DFT results

1. MgIn2HfO6 [R3]: SevenNet-l3i5 (machine-learned potential) (remark: without LO-TO splitting) highest optical phonon frequency at Γ 635 cm⁻¹
2. CaLa2Zn [P4/mmm, no. 123]: PET-OMat-S (machine-learned potential) (remark: without LO-TO splitting) highest optical phonon frequency at Γ 136 cm⁻¹
3. MoPd4 [I4/m, no. 87]: DFT-PBEsol (remark: without LO-TO splitting) highest optical phonon frequency at Γ 220 cm⁻¹
4. calcite-type zinc(II) carbonate, at 4.5 GPa: DFT-r2SCAN (remark: without LO-TO splitting) highest optical phonon frequency at Γ 1438 cm⁻¹ [experiment: ZnCO3 (R-3c) at ambient pressure: highest zone-centre phonon 1408 cm⁻¹ (powder, Raman)]
5. NaGaAs [C2/m, no. 12], -3% equibiaxial strain in (001): DFT-PBEsol (remark: without LO-TO splitting) highest optical phonon frequency at Γ 274 cm⁻¹
6. Ag2Na3H5 [C2/m]: DFT-HSE06 (remark: without LO-TO splitting) highest optical phonon frequency at Γ 1412 cm⁻¹
7. NbW3Al4 [Pm, no. 6]: MACE-MPA-0 (machine-learned potential) (remark: without LO-TO splitting) highest optical phonon frequency at Γ 291 cm⁻¹
8. vacancy-ordered double perovskite rubidium hexabromoplatinate(IV) [Fm-3m, no. 225]: DFT-PBEsol (remark: without LO-TO splitting) highest optical phonon frequency at Γ 236 cm⁻¹
9. AlN (aluminium nitride) [P4_2/mnm, no. 136]: DFT-r2SCAN (remark: without LO-TO splitting) highest optical phonon frequency at Γ 835 cm⁻¹ [experiment: AlN (F-43m): highest zone-centre phonon 646 cm⁻¹ (film, infrared spectroscopic ellipsometry)]
10. Au4AgIn [C2/m, no. 12], uniaxial [001] strain of +1.6%, laterally clamped: DFT-HSE06 (remark: without LO-TO splitting) highest optical phonon frequency at Γ 139 cm⁻¹
11. Ca4SSe2Te [P-4m2, no. 115]: PET-OMAD-S (machine-learned potential) (remark: without LO-TO splitting) highest optical phonon frequency at Γ 298 cm⁻¹
12. ordered PbGe0.5Si3.5 [Imm2, no. 44]: DFT-r2SCAN (remark: without LO-TO splitting) highest optical phonon frequency at Γ 462 cm⁻¹